{"compound": "monoclinic ordered Si₀.₅Ge₀.₅", "space_group": "Pm, #6", "method": "GGA-PBE", "cell length a [angstrom]": 6.855, "lattice parameter b [angstrom]": 3.962, "cell parameter along the c axis [angstrom]": 12.99, "volumetric mass density [g/cm3]": 3.790, "average nearest-neighbor distance ⟨d_NN⟩ [angstrom]": 2.408, "interaxial angle β in the conventional cell [°]": 90.00}
{"compound": "In2PSb", "space_group": "P-4m2", "method": "GGA-PBE", "cell length a [angstrom]": 5.538, "cell parameter along the c axis [angstrom]": 3.245, "volumetric mass density [g/cm3]": 6.380, "average nearest-neighbor distance ⟨d_NN⟩ [angstrom]": 2.855}
{"compound": "ε-Fe2N-type ditungsten carbide", "system": "biaxially strained by -0.75% in the (0001) plane", "method": "r²SCAN", "cell length a [angstrom]": 5.195, "cell parameter along the c axis [angstrom]": 4.785, "volumetric mass density [g/cm3]": 16.91, "average nearest-neighbor distance ⟨d_NN⟩ [angstrom]": 2.097, "minimum first-shell coordination distance d_min of W [angstrom]": 2.092, "longest W–X distance (X = first-shell neighbor) [angstrom]": 2.115, "experimental value": "unstrained W2C (P-31m): a = 5.19, c = 4.724 Å (neutron powder diffraction); unstrained W2C (phase not stated): density = 17.15 g/cm³ (given as specific gravity)"}
{"compound": "cubic Mn₂Au₂OF₆", "space_group": "Fd3̄m, #227", "method": "PBE+U", "cell length a [angstrom]": 10.72}
{"compound": "GaB5N3P3", "space_group": "Amm2", "system": "at 1.5 GPa", "method": "PBE+D3(BJ)", "cell length a [angstrom]": 6.418, "lattice parameter b [angstrom]": 8.956, "cell parameter along the c axis [angstrom]": 5.180, "volumetric mass density [g/cm3]": 2.886, "average nearest-neighbor distance ⟨d_NN⟩ [angstrom]": 1.614, "minimum first-shell coordination distance d_min of P [angstrom]": 1.753}
{"compound": "rutile-type zirconia", "method": "GGA-PBEsol", "cell length a [angstrom]": 4.854, "cell parameter along the c axis [angstrom]": 3.243, "volumetric mass density [g/cm3]": 5.356, "average nearest-neighbor distance ⟨d_NN⟩ [angstrom]": 2.098, "experimental value": "ZrO2 (monoclinic, P21/c): density = 5.7 g/cm³ (given as specific gravity)"}
{"compound": "hexagonal GaInAsI", "space_group": "P6̄m2, #187", "method": "rev-vdW-DF2", "cell length a [angstrom]": 4.066, "cell parameter along the c axis [angstrom]": 19.52, "volumetric mass density [g/cm3]": 4.592, "average nearest-neighbor distance ⟨d_NN⟩ [angstrom]": 2.774}
{"compound": "rhombohedral PbSiSe₃", "space_group": "R3m, #160", "system": "biaxially strained by +0.8% in the (0001) plane", "method": "rev-vdW-DF2", "cell length a [angstrom]": 3.692, "cell parameter along the c axis [angstrom]": 31.92, "volumetric mass density [g/cm3]": 6.240, "average nearest-neighbor distance ⟨d_NN⟩ [angstrom]": 2.640, "minimum first-shell coordination distance d_min of Se [angstrom]": 2.545, "longest Se–X distance (X = first-shell neighbor) [angstrom]": 2.772}